DFT results

At the G0W0 from r²SCAN level, K$_2$CdSnO$_4$ (C2) shows a theoretical E$_g$^QP (G₀W₀) of 3.89 eV.
At the G0W0 from r²SCAN level, pyrochlore Sc$_2$Ge$_2$O$_7$ shows a theoretical E$_g$^QP (G₀W₀) of 6.46 eV.
At the G0W0 from r²SCAN level, LiAsSe$_2$ (Cc) (atoms: as cut) shows a theoretical E$_g$^QP (G₀W₀) of 0.96 eV. In the lab, it shows a band gap of 1.06 eV (powder).
At the G0W0 from r²SCAN level, PbCl$_2$ (Fm$\bar{3}$m) shows a theoretical E$_g$^QP (G₀W₀) of 5.23 eV. In the lab, PbCl2 (Pnma) shows a band gap of 4.86 eV (probably a direct gap, at an unstated temperature, from optical spectra, on microcrystals embedded in NaCl).